DFT results

| formula | symmetry | case | method | remark | result | experiment |
|---|---|---|---|---|---|---|
| GaSnSb | #164 | +1.5% axial strain in the [1-100] direction | MACE-MPA-0 (machine-learned potential) | - | volume 32 Å³ per atom | - |
| Al2InGaN4 | #38 | - | DFT-LDA | - | volume 12 Å³ per atom | - |
| Ta2Co3Ru3 | #69 | - | r2SCAN meta-GGA | - | formation energy -0.1 eV per atom | - |
| YbNi4Au | F-43m | - | DFT (PBEsol) | - | formation energy -0.3 eV per atom | - |
| LaAu2Zn3 | #191 | constrained to the LaRh2Zn3 lattice | HSE06 hybrid DFT | - | theoretical band gap 0.0 eV | - |
| Ba3SrNb2O9 | P-3m1 | -1.5% biaxial strain in the (10-10) plane | HLE17 | - | theoretical smallest direct gap 3.302 eV | - |
| LaFClI | R3m | +1.5% biaxial strain in the (0001) plane | r2SCAN+D3(BJ) | - | theoretical smallest direct gap 3.431 eV | - |
| Cs2ZnSnTe4 | #121 | - | DFT (PBEsol) | without LO-TO splitting | highest zone-center phonon frequency 196 cm⁻¹ | - |
| Ta3AsP2 | #43 | - | PET-MAD-S 1.6 (machine-learned potential) | - | elastic Debye temperature 387.2 K | - |
| CaIn2O4 | P21/m | - | HSE06 hybrid DFT | - | theoretical band gap 3.5 eV | CaIn2O4 (orthorhombic, Pnma): band gap 3.88 eV (powder, diffuse reflectance) |
| MoSiGe | P3212 | - | optB88-vdW | doubtful: the gap is so narrow that the bands may be crossed or inverted | theoretical smallest direct gap 0.339 eV | - |
| Pb2CdS2Se | #8 | biaxially strained by +2% in the (001) plane | LC-ωPBE+SOC | - | theoretical smallest direct gap 4.895 eV | - |
| AgGaGeSe4 | #82 | +2.4% axial strain in the [100] direction | DFT (PBEsol) | without LO-TO splitting | highest zone-center phonon frequency 271 cm⁻¹ | - |
| CaLaRu2Sn2 | P4mm | - | r2SCAN-L | - | volume 25 Å³ per atom | - |
| ZrSn2C3 | #44 | - | DFT (PBEsol) | - | lowest optical phonon at the zone centre (negative if imaginary) 117.0 cm⁻¹ | - |
| Hg3ZnS4 | #160 | - | TPSS | doubtful: it includes the strain energy of another functional's geometry | formation energy -0.2 eV per atom | - |
| FePdCu2 | #99 | - | DFT (PBEsol) | without LO-TO splitting | highest zone-center phonon frequency 266 cm⁻¹ | - |
| Zr6ZnP2 | #189 | - | DFT (PBEsol) | - | formation energy -0.8 eV per atom | - |
| W3VSi4 | #47 | - | HSE06 hybrid DFT | - | density of states within about 0.2 eV of the Fermi level 0.459 states/eV per atom | - |
| Li3Sc3Ag3Al2Ga | Imm2 | - | Hartree-Fock+SOC | - | energy of mixing from LiScAgAl and LiScAgGa in the F-43m structure 0.492 meV/atom | - |
| Sr3AlPO3 | #194 | - | HSE06 hybrid DFT | - | theoretical band gap 1.6 eV | - |
| MgZnSe2 | R-3m | -1.2% biaxial strain in the (10-10) plane | DFT (PBEsol) | - | energy relative to the unstrained cell 2.716 meV/atom; mean in-plane stress, positive in tension -1.694 GPa | - |
| Ga4NP2As | #6 | - | r2SCAN+rVV10 | - | theoretical band gap 0.0 eV | - |
| Li2Ga2Se3S | #5 | - | DFT (PBEsol) | - | formation energy -0.9 eV per atom | - |
| BeAgVO4 | #82 | - | DFT (PBEsol) | - | volume 13 Å³ per atom | - |
| AuBiS2 | #166 | biaxially strained by +0.75% in the (0001) plane | N12 | - | energy relative to the unstrained cell 0.311 meV/atom; mean in-plane stress, positive in tension 0.371 GPa | - |
| ZnSiN2 | #156 | +1.5% axial strain in the [11-20] direction | DFT (PBEsol) | without LO-TO splitting | highest zone-center phonon frequency 999 cm⁻¹ | - |
| Na2Mg2SbAs | #129 | 2/2 SL | CAM-B3LYP | - | theoretical band gap 4.2 eV | - |
| CdAl2S4 | #166 | - | HSE06+D3(BJ) | - | volume 21 Å³ per atom | CdAl2S4 (I-4): volume 22.82 Å³/atom (diffraction) |
| Sc2RhZn | P4/mmm | - | MACE-MPA-0 (machine-learned potential) | - | lowest optical phonon at the zone centre (negative if imaginary) 113.1 cm⁻¹ | - |
| InB3P2As2 | #38 | - | HSE06 hybrid DFT | without LO-TO splitting | highest zone-center phonon frequency 721 cm⁻¹ | - |
| FeSi-type RuGe | - | -1% axial strain in the [001] direction | PET-OMat-S (machine-learned potential) | - | energy relative to the unstrained cell 0.541 meV/atom; uniaxial stress, positive in tension -1.261 GPa | - |